Computed values

1. orthorhombic BrCaI$_{2}$K (space group Cmcm): SCAN (remark: doubtful: it includes the strain energy of another functional's geometry) formation energy -2.06 eV per atom
2. tetragonal Al$_{3}$CoTi$_{2}$ (space group P4/mmm): WC (remark: doubtful: it includes the strain energy of another functional's geometry) formation energy -0.48 eV per atom
3. trigonal Be$_{4}$CdMgTe$_{6}$ (space group P3): DFT-PBEsol formation energy -0.38 eV per atom
4. orthorhombic Mg$_{2}$O$_{3}$Zn (space group Immm): DFT (r2SCAN) formation energy -2.50 eV per atom
5. monoclinic Br$_{3}$Cl$_{3}$Cs$_{2}$Te (space group Cm): MACE-MPA-0 (machine-learned potential) formation energy -1.37 eV per atom
6. Nb2Ni3RhAl6 (space group I4mm): DFT (r2SCAN) formation energy -0.65 eV per atom
7. rhombohedral As$_{3}$Ir$_{4}$SbSe$_{4}$ (space group R3): SCAN (remark: doubtful: it includes the strain energy of another functional's geometry) formation energy -0.56 eV per atom
8. tetragonal MoNbSi$_{4}$ (space group P4/mmm): SevenNet-0 (machine-learned potential) formation energy -0.50 eV per atom
9. cubic CoInPdSc (space group F$\bar{4}$3m): hybrid DFT (HSE06) formation energy -0.78 eV per atom
10. tetragonal Al$_{3}$Rh$_{2}$Ti (space group P4/mmm): MS-PBEl formation energy -0.92 eV per atom
11. hexagonal AgCsS (space group P$\bar{6}$m2): DFT-PBEsol formation energy -0.67 eV per atom
12. LaGaOTe2 (space group Pca21): DFT (r2SCAN) formation energy -1.78 eV per atom
13. monoclinic Ba$_{2}$CaS$_{4}$Sr (space group P2/m): AM05 formation energy -2.04 eV per atom
14. lautite (AsCuS): DFT (r2SCAN) formation energy -0.26 eV per atom [observed: formation enthalpy = -64.3 kJ/mol (at 298 K, by electromotive force measurements)]
15. tetragonal Au$_{2}$ScSn (space group P4/mmm): DFT (LDA) formation energy -0.58 eV per atom
16. Mo2S2SeTe (space group P3m1): DFT (LDA) formation energy -0.55 eV per atom
17. ordered Zn0.5Hg0.5S0.25Se0.25Te0.5 (space group Cmm2): DFT (r2SCAN) formation energy -0.43 eV per atom
18. trigonal S$_{5}$TeTi$_{3}$ (space group P31m): r²SCAN+rVV10 formation energy -1.46 eV per atom
19. monoclinic Br$_{6}$NO$_{2}$P (space group C2/m): optB88-vdW formation energy -0.47 eV per atom
20. NaRhF6 (space group R-3): MS0 (remark: doubtful: it includes the strain energy of another functional's geometry) formation energy -1.82 eV per atom
21. rhombohedral CoO$_{12}$Sc$_{6}$ (space group R$\bar{3}$): OFR2 (remark: doubtful: it includes the strain energy of another functional's geometry) formation energy -2.98 eV per atom
22. monoclinic AsGa$_{3}$InPSb$_{2}$ (space group Pm): hybrid DFT (HSE06) formation energy -0.31 eV per atom
23. hexagonal C$_{2}$GeSiTa$_{4}$ (space group P$\bar{6}$m2): DFT-PBEsol formation energy -0.59 eV per atom
24. rhombohedral Be$_{4}$CdS$_{2}$Se$_{3}$ (space group R3m): DFT (r2SCAN) formation energy -0.92 eV per atom
25. tetragonal AsBiRh$_{2}$Ti$_{2}$ (space group P$\bar{4}$m2): optB86b-vdW formation energy -0.64 eV per atom
26. tetragonal AgNi$_{2}$Y$_{3}$ (space group P4/mmm): hybrid DFT (HSE06) formation energy -0.36 eV per atom
27. trigonal Al$_{5}$GaP$_{5}$Sb (space group P3m1): PET-OMat-S (machine-learned potential) formation energy -0.48 eV per atom
28. hexagonal C$_{2}$GaHf$_{4}$Se (space group P$\bar{6}$m2): DFT (r2SCAN) formation energy -1.09 eV per atom
29. orthorhombic AgSr$_{2}$Zn (space group Amm2): rev-vdW-DF2 formation energy -0.28 eV per atom
30. rhombohedral B$_{2}$LuO$_{6}$Sc (space group R$\bar{3}$): MACE-MPA-0 (machine-learned potential) formation energy -3.25 eV per atom
31. SrPtO3 (space group P6322): DFT (r2SCAN) formation energy -1.71 eV per atom
32. ordered Rb0.5K0.5AuC2 (space group P-4m2): DFT (r2SCAN) formation energy 0.09 eV per atom